Within HSE06@PBE, a freestanding sheet of hafnium disulphide (HfS₂) is found to have a theoretical band gap of 2.2 eV. Cd4S2SeTe in P3m1 (P3m1 order with 30% unlike pairs) was studied in MACE-MPA-0 (machine-learned potential), where its heat of formation equals -0.6 eV per atom. MoReO₆ in No. 38 was studied in rVV10, where its density of states within about 0.2 eV of the Fermi energy equals 0.202 states/eV per atom. Au₄V in No. 87 was studied in PBE (remark: not the ground state), where its (ρλ)_avg over directions equals 15.70 10⁻¹⁶ Ω m², its ρλ figure of merit for basal-plane transport equals 16.27 10⁻¹⁶ Ω m² and its out-of-plane (c-axis) ρλ product equals 14.67 10⁻¹⁶ Ω m². Within PBE, bilayer strontium ruthenate (Sr₃Ru₂O₇) in No. 139 (+2% uniaxial deformation along [100], cell otherwise fixed) is found to have a density of states within about 0.4 eV of the Fermi energy of 0.381 states/eV per atom, a spin polarization near the Fermi level of -28.36 %, a maximum local spin moment of 1.104 μB and a longitudinal stress in uniaxial tension (+) or compression (−) of 4.884 GPa. Sn₂Cu₃Co₃ in No. 166 was studied in MACE-MPA-0 (machine-learned potential) (remark: without LO-TO splitting), where its highest-frequency Γ mode without LO–TO splitting equals 215 cm⁻¹. Within GW (G0W0@PBE), Al2PAs in R3m (+0.5% uniaxial strain along [0001]) is found to have a theoretical E_g^dir of 2.958 eV. GeSiCSn in No. 25 (at 16 gigapascals) was studied in PBE+D3, where its volume per atom equals 16 Å³ per atom. AlMn₃ in No. 225 was studied in PBE (remark: not the ground state; doubtful), where its net spin moment equals 0.6 μB per atom. Within PBEsol, CdPbSSe in No. 160 (-1% axial strain in the [0001] direction) is found to have an a of 4.086 Å, a cell length c of 19.73 Å, a mass density of 7.517 g/cm3, a mean NN distance of 2.811 Å, a shortest center-to-vertex distance in the Se coordination polyhedron of 2.831 Å and a d_max from Se to its first coordination shell of 3.005 Å. Within LDA, barium chromate(V) (Ba₃Cr₂O₈) in No. 166 is found to have a maximum local spin moment of 0.707 μB. Within PBE, Mg₃PAs in No. 25 (remark: doubtful) is found to have an electron band mass of 0.19 m_0. Nb₂TaC₃ in No. 71 was studied in PET-OMAD-S (machine-learned potential), where its volume per atom equals 11 Å³ per atom. Zr₂LaKO₆ in No. 121 (+2.4% biaxial strain in (001), no Poisson relaxation) was studied in SevenNet-l3i5 (machine-learned potential), where its E_strained − E_unstrained equals 15.85 meV/atom and its average in-plane stress (σ_xx + σ_yy)/2 (tensile > 0) equals 7.018 GPa. CdHgSe2 in P3m1 (-2.4% uniaxial strain along [1-100]) was studied in HSE06 (remark: doubtful: the gap is so narrow that the bands may be crossed or inverted), where its theoretical E_g^dir equals 0.102 eV. Ti₄CdMgO₈ in No. 216 was studied in MACE-MPA-0 (machine-learned potential), where its lowest zone-centre optic mode frequency (negative when imaginary) equals 105.6 cm⁻¹. Within PBEsol, tetragonal GeS2 in I-42d (-0.5% biaxial strain in the (110) plane) is found to have an electron band mass of 0.81 m_0. Within PET-OMat-S (machine-learned potential), CoFe₃B₂ in No. 42 (ε_biax = +1.6% in the (010) plane) is found to have an E_strained − E_unstrained of 5.953 meV/atom and an average in-plane stress (σ_xx + σ_yy)/2 (tensile > 0) of 6.519 GPa. niobium(V) oxide (Nb₂O₅) in No. 10 was studied in SevenNet-0 (machine-learned potential), where its volume per atom equals 14 Å³ per atom. As measured, Nb2O5 (C2/c) has a volume of 11.91 Å³/atom (diffraction). Within PET-OMAD-S (machine-learned potential), GaSc₂AlN₄ in No. 12 is found to have a shear modulus (VRH average) of 126.0 GPa, an E_Hill of 318.6 GPa, an isotropic Poisson ratio (VRH) of 0.265, a polycrystalline longitudinal elastic wave velocity v_l of 8.841 km s⁻¹, a transverse wave speed c_T in a polycrystalline solid of 5.002 km s⁻¹ and an elastic Debye temperature θ_D of 768.6 K. SnGeS₂Se₂ in No. 6 (+2.4% axial strain in the [001] direction) was studied in LDA (remark: without LO-TO splitting), where its highest-frequency Γ mode without LO–TO splitting equals 326 cm⁻¹. Cu₃Ni in No. 47 (ε_biax = -1.2% in the (001) plane) was studied in PBE, where its volume per atom equals 12 Å³ per atom. Within CHGNet 0.3.0 (machine-learned potential), hexagonal Li3P in P63/mmc (+3% biaxial strain in the (0001) plane) (remark: without LO-TO splitting) is found to have a highest-frequency Γ mode without LO–TO splitting of 491 cm⁻¹. ordered Mg₀.₅Zn₀.₅O in No. 115 (ε_biax = +2.4% in the (001) plane) was studied in PBE, where its (001) out-of-plane strain equals -3.804 %. Al7GaN4P4 in Pm (at 2 GPa) was studied in PET-OMat-S (machine-learned potential), where its volume per atom equals 15 Å³ per atom. ZrO2 in Pca21 (-1% biaxial strain in the (001) plane) was studied in LDA, where its volume per atom equals 11 Å³ per atom. In the lab, unstrained ZrO2 (Pca21) shows a volume of 11.28 Å³/atom (diffraction). Within PBEsol, ZnCu₃F₈ in No. 65 is found to have a volume per atom of 11 Å³ per atom. MnMgO₃ in No. 221 was studied in PBEsol (remark: doubtful), where its density of states within about 0.2 eV of the Fermi energy equals 0.181 states/eV per atom and its spin polarization near the Fermi level equals 89.57 %. Within PBE+D3(BJ), SnSSe in Cm (-2% biaxial strain in the (001) plane) is found to have a theoretical band gap of 0.5 eV. Measurements on SnSSe (alloy, P-3m1) find a band gap of 1.59 eV (nanostructure, diffuse reflectance). GaBN2 in Pmm2 was studied in vdW-DF (remark: doubtful), where its harmonic average of the effective mass of holes over crystal directions equals 0.745 m_0. Within PET-MAD-S 1.6 (machine-learned potential), Ta₄ZrC₅ in No. 166 is found to have a heat of formation of -0.8 eV per atom. Within MS2, a freestanding sheet of titanium tribromide (TiBr₃) (remark: doubtful: the run may have ended in a false, metastable or unconverged electronic or spin state) is found to have a maximum local spin moment of 0.904 μB.